DFT results

Within DFT (r2SCAN), Mn5Fe2ZnC2 (Immm, no. 71) is found to have a formation energy per atom of 0.02 eV atom⁻¹.
cubic perovskite CsCdBr3 (Pm-3m) was studied in hybrid DFT (HSE06), where its computed E_g equals 1.90 eV. Experimentally, CsCdBr3 (P63/mmc) has an optical gap of 4.1 eV (experimental value quoted from earlier work).
Cs2CdNiF6 (Fm-3m, no. 225) was studied in r2SCAN+U, where its total magnetic moment per atom equals 0.00 μB/atom.
Within a learned potential, on a structure that the potential relaxed and DFT didn't, CaY2ZrO6 (R3, no. 146) is found to have a MLIP-relaxed volume (no DFT relaxation) of 13.87 Å^3/atom, a ΔE_f with both energy and relaxation from an ML potential instead of DFT of -3.792 eV atom⁻¹ and a ML-potential decomposition energy (negative if stable, structure relaxed by the potential and not by DFT) of 37 meV/atom.
Within DFT (r2SCAN), SrTlBi2 (P4/mmm, no. 123) is found to have a mean atomic volume of 32.2 Å^3/atom.
NaSr2GdTe4 (I4/mmm, no. 139) was studied in r2SCAN+rVV10, where its highest magnetic moment on any atom equals 7.03 μB, its volume magnetization μ_0M equals 0.00 T and its energy of the lowest non-ferromagnetic order relative to the ferromagnetic state equals -5 meV per magnetic atom.
Within DFT (r2SCAN), Rb2MnBr4 (I4/mmm, no. 139) is found to have a density of 3.73 g/cc, a decomposition energy ΔE_d (compound minus competing phases) of 4 meV/atom and a cohesive energy per atom of 3.12 eV atom⁻¹.
SrZnOS (strontium zinc oxysulfide) (P6_3mc, no. 186) was studied in r2SCANh, where its total magnetic moment per atom equals 0.00 μB/atom.
Within DFT-PBE, TiZn2 (P6_3/mmc, no. 194) is found to have a total magnetic moment per atom of 0.40 μB/atom.
Within DFT (r2SCAN), Al2(CN2)3 (R-3c, no. 167) is found to have a formation energy per atom of -0.53 eV atom⁻¹.
Within DFT-PBEsol, ZrCuAl2 (R-3m) is found to have a total magnetic moment per atom of 0.00 μB/atom.
Within DFT-PBE, NaBaBi (Pnma, no. 62) is found to have a formation energy per atom of -0.78 eV atom⁻¹.